First-principles data

formula, space group, system, expt., method, result
SnHg4Se5, I-4, -, -, B3LYP, computed E_gap 1.46 eV
Mg3SSeTe, Imm2, -, -, PET-OMat-S (machine-learned potential), bulk modulus 44 GPa
Z-phase NbCrN, -, -, volume 11.36 Å³/atom (diffraction), HISS, volume 10.8 Å^3/atom
YAlO3, Pnma, -, -, LDA, computed E_gap 5.51 eV
Ba4SnSiSe8, Pm, on the lattice of Ba4SnSiS8, -, HSE06, computed E_gap 2.33 eV
BaCrNiAs2, I-4m2, -, -, PET-OMat-S (machine-learned potential), elastic tensor component C44 35.39 GPa; Poisson's ratio νH in the Hill approximation 0.275; longitudinal sound speed in the polycrystalline material 4.034 km s⁻¹; transverse sound velocity vt of the polycrystalline aggregate 2.247 km s⁻¹; Debye temperature (elastic) 269.9 K
CoNi2Fe3, C2/m, -, -, PBEsol+SOC, computed E_gap 0.00 eV
Ga4AsP2Sb, I-4, -, -, AM05, E_f -0.30 eV atom⁻¹